Simulation summary

* perovskite gadolinium scandium oxide: an estimate of Ce³⁺'s light (PBEsol ΔSCF and a learned potential's force constants, scaled to measurement) estimated E$_{em}$ (Ce³⁺, 5d→4f) 3.08 eV
* CsRb$_3$Lu$_4$O$_8$ (R-3m): an estimate of Ce³⁺'s light (r2SCAN+U ΔSCF and a learned potential's force constants, scaled to measurement) estimated E$_{em}$ (Ce³⁺, 5d→4f) 1.79 eV